LiCaSiPN4 (space group I-4) by r2SCAN+rVV10 => volume per atom 10.7 Å3/atom
MgCuSn₃P₅ (space group C2) by r2SCAN+rVV10 => density ρ 4.27 g/cm3, E_hull (compound itself excluded from the hull) 14 meV per atom, cohesive energy (E_coh) 3.63 eV atom⁻¹
Li₂GeMoO₆ (space group R3) by at 0 K, r2SCAN => max. clamped EO coefficient rij 15.18 pm/V, n³r^S in the optimum orientation 201.8 pm/V, maximum clamped n³r/ε (ε along the applied field) 4.34 pm/V
KTlCl₂ (space group P4/mmm) by optB86b-vdW => enthalpy of formation -1.65 eV atom⁻¹
PbTaS₂ (space group P6₃/mmc) by PBEsol => phonon-limited resistivity along the most conductive direction at 300 K 14.34 μΩ cm, ρ_max/ρ_min over crystal directions 2.95, phonon contribution to the electrical resistivity at 77 K (Ziman formula) 3.43 μΩ cm, temperature coefficient of resistivity (TCR) due to electron-phonon scattering at 300 K 0.36 % per K, electron mean free time in the Drude model at 300 K 12.9 fs, PBEsol plasma energy 4.54 eV
KZnP (space group P63/mmc) by r2SCAN => magnetization M 0.00 μ_B/atom
titanium trisulfide (space group P2₁/m) by r2SCAN+rVV10 => volume per atom 18.6 Å3/atom [measured: volume 18.12 Å³/atom (293 K, diffraction)]
Ca₂YS₃ (space group P-3m1) by r2SCAN => enthalpy of formation -2.38 eV atom⁻¹
CaTiOF₄ (space group Pc) by HSE06 => calculated energy band gap 5.74 eV
CuIn4 (space group P4/mmm) by r2SCAN+rVV10 => volume per atom 23.3 Å3/atom
Na2BeF4 (space group Pnma) by r2SCAN => high-frequency dielectric constant 1.80
YAlSi (space group P-6m2) by r2SCAN+rVV10 => enthalpy of formation -0.67 eV atom⁻¹
hexagonal antiperovskite Ba3SbN (space group P63/mmc) by r2SCAN+rVV10 => minimum optical vibrational frequency 34 cm^-1, highest Γ-point phonon frequency including LO–TO splitting 453 cm^-1, total width of the hyperbolic bands 232 cm^-1
CsGeH₃ (space group R3m) by r2SCAN => magnetization M 0.00 μ_B/atom
4H-PbI2 (space group P63mc) by optB86b-vdW => enthalpy of formation -0.63 eV atom⁻¹ [measured: PbI2 (P-3m1): formation enthalpy -175.48 kJ/mol (298 K)]
BaPbBr₃Cl (space group Pmc2₁) by PBE0 => volume per atom 32.0 Å3/atom
KZn(SO₄)Cl (space group P-1) by r2SCAN => enthalpy of formation -1.75 eV atom⁻¹
hafnium titanate (space group P2₁/c) by r2SCAN => volume per atom 11.2 Å3/atom
NbMoO₅(OH) (space group Pc) by r2SCAN => E_hull (compound itself excluded from the hull) 11 meV per atom
Tl₂GeTeO₆ (space group R3) by HSE06 => calculated energy band gap 3.92 eV
NaPb₂BiTe₄ (space group P1) by r2SCAN+rVV10 => calculated energy band gap 0.65 eV
Pd₆SiTe₂ (space group P-62m) by PBE => volume per atom 17.5 Å3/atom
Rb2W3O9(TeO3) (space group P31c) by r2SCAN => density ρ 6.11 g/cm3, E_hull (compound itself excluded from the hull) -12 meV per atom, cohesive energy (E_coh) 5.60 eV atom⁻¹
CdSnAsP (space group I2₁2₁2₁) by r2SCAN+rVV10 with independent particles and r2SCAN+rVV10's gap, where absorption reaches 1 per μm => photon energy at which the absorption coefficient reaches 1 μm⁻¹ 0.61 eV